DFT results

According to PET-OMat-S (machine-learned potential), ZrC (Fm-3m) (on the lattice of NbC) has a longitudinal wave speed cL in a polycrystal of 9.444 km s⁻¹, a transverse elastic wave velocity in the polycrystal of 5.494 km s⁻¹ and a Debye temperature ΘD from the average sound velocity of 805.7 K. Experimentally, unstrained ZrC (NaCl type, Fm-3m) has a Debye temperature of 690 K (from elastic constants).
According to PBE, MgMnGe (P4/nmm) ([001] axis strained uniaxially by -1.5%) has a length of lattice vector a of 3.897 angstrom, a lattice parameter c of 6.414 angstrom, a mass density of 5.179 g/cm³, a mean distance to the closest neighbouring atom of 2.574 angstrom, a shortest bond length from Mn to its first coordination sphere of 2.483 angstrom and a largest Mn–ligand distance in the first coordination shell of 2.877 angstrom. As measured, unstrained MgMnGe (P4/nmm) has a = 3.97, c = 6.552 Å (diffraction).
According to LDA, Ba₂SrTi₃O₉ (Pm) (+1.6% (001) biaxial strain) has a calculated band gap Eg of 1.88 eV.
According to LDA, BAl₅N₅P (P3m1) has a length of lattice vector a of 3.107 angstrom, a lattice parameter c of 15.18 angstrom, a mass density of 3.228 g/cm³, a mean distance to the closest neighbouring atom of 1.839 angstrom, a shortest bond length from B to its first coordination sphere of 1.580 angstrom and a largest B–ligand distance in the first coordination shell of 1.580 angstrom.
At the HSE06 level, ordered Ba₀.₅Sr₀.₅ZrO₃ (Amm2) ([001] axis strained uniaxially by +2.4%) shows a calculated minimum direct band gap of 5.084 eV.
At the revPBE level, ordered Fe₂As₀.₅P₀.₅ (P4mm) (+2.4% (001) biaxial strain) shows a magnetic moment per atom of 0.00 Bohr magnetons per atom.
At the WC level, ordered Al₀.₅In₀.₅ (Fd3̄m) (remark: doubtful: it includes the strain energy of another functional's geometry) shows an energy relative to the ordered P4/mmm structure of 10.26 meV per atom.
According to r2SCAN, Ti3Al (P63/mmc) (-2.25% biaxial strain in the (0001) plane) has an E(ε) − E(0) of 14.84 meV per atom and a mean in-plane stress σ∥ (positive = tensile) of -6.255 GPa.